Calculated properties

Crystal, Symmetry, Case, Functional, Remark, Result, experimental value
K₂AgF₃, P3̄m1, -, PBE, -, theoretical VBM–CBM gap 2.1 eV, -
cubic GaSb, -, uniaxially strained by -3% along [111], PBEsol, without LO-TO splitting, highest optical phonon frequency at Γ 227 cm⁻¹, "GaSb (F-43m): highest zone-centre phonon = 226 cm⁻¹ (by Raman scattering, on a bulk sample)"
ReSeTe, P6̄m2, -, r2SCAN, doubtful: it includes the strain energy of another functional's geometry, formation energy 0.0 eV per atom, -
PtPdGe2, Pmc21, -, optB88-vdW, -, volume per atom 17 A^3/atom, -
wurtzite LaN, P63mc, -, PBEsol, -, bulk modulus B 92 GPa, "LaN (Fm-3m): bulk modulus = 135.5 GPa (powder, high-pressure XRD)"
WMoCuAl5, P4/mmm, -0.8% biaxial strain in the (001) plane, SevenNet-0 (machine-learned potential), -, volume per atom 15 A^3/atom, -
Ni₃CuIn₂, P6̄m2, pressurized to 6 GPa, PBEsol, -, length of lattice vector a 4.220 Å; unit-cell parameter c 5.147 Å; ρ 9.818 g/cc; ⟨dNN⟩ 2.477 Å; minimum first-shell distance around In 2.436 Å; first-shell In bond distance (max.) 2.758 Å, -
Fe₅Co₃Ni₂, Cmmm, -, PBE, -, volume per atom 11 A^3/atom, -
zinc blende GaAs, F4̄3m, -, PBE+D3, -, CBM effective mass 0.02 m0, "electron mass = 0.067 m_e (zinc blende, literature value)"
GaAlAsSb, P3m1, -, GW (G0W0@PBE), -, theoretical Eg (direct) 0.715 eV, -
RuRhCo₂, Cmmm, -, r2SCAN+rVV10, doubtful, volume per atom 13 A^3/atom, -
fluorite-type CoSi₂, Fm3̄m, -, PBEsol, -, volume per atom 13 A^3/atom, volume = 12.87 Å³/atom (diffraction)
L12 Fe₃Pt, Pm3̄m, "ε_biax = +2% in the (001) plane, all other strains zero", PBEsol, -, magnetic moment 2.1 μB/atom, "unstrained Fe3Pt (Cu3Au (L1_2) type, ordered, Pm-3m): saturation moment per atom = 2.2 μB (extrapolated to 0 K, magnetization)"
HfOS, P2₁3, -, LDA, -, volume per atom 15 A^3/atom, -
Ag₂Te, F4̄3m, pressurized to 1 GPa, revPBE, "doubtful: the average over energy may be far from the value at the Fermi level itself, and can even change the other way", mean density of states in a window of roughly ±0.2 eV centred on EF 0.100 states/eV per atom, -
CdSnO₂, P4mm, at the lattice parameters of MgSnO₂, HSE06@PBE, -, theoretical Eg (direct) 1.543 eV, -
TiNbSi₂, Immm, uniaxially strained by -3.6% along [010], PBE, -, mean density of states in a window of roughly ±0.2 eV centred on EF 0.551 states/eV per atom; average Fermi velocity 5.149 10⁵ m/s, -
ordered Ge₀.₅Si₀.₅O₂, P6₃, -1% equibiaxial strain in (0001), PBE, -, volume per atom 17 A^3/atom, -
VNbO4, Cmmm, +1.5% biaxial strain in the (001) plane, PBEsol, -, first-shell V bond distance (max.) 1.997 Å; ε⊥ (normal to the (001) plane) -1.312 %, -
PtNiSi₂, P4mm, -, PET-OMat-S (machine-learned potential), -, volume per atom 13 A^3/atom, -
Sr₂AsH, P4/mmm, -3% equibiaxial strain in (001), PBEsol, doubtful, mean density of states in a window of roughly ±0.2 eV centred on EF 0.034 states/eV per atom, -
BN, P6̄m2, -, LDA, without LO-TO splitting, highest optical phonon frequency at Γ 1391 cm⁻¹, "BN (hexagonal, P63/mmc): highest zone-centre phonon = 1370 cm⁻¹ (Lorentz oscillator parameters from literature infrared data)"
InAlN2, P3m1, on the lattice of ScAlN2, PBEsol, -, ⟨dNN⟩ 1.931 Å; average of the 4 shortest interatomic distances from the In site 2.073 Å, -
Mo2S3Se, P-3m1, -, PBE+D3(BJ), -, reciprocal of the direction-averaged inverse hole effective mass 0.848 m0, -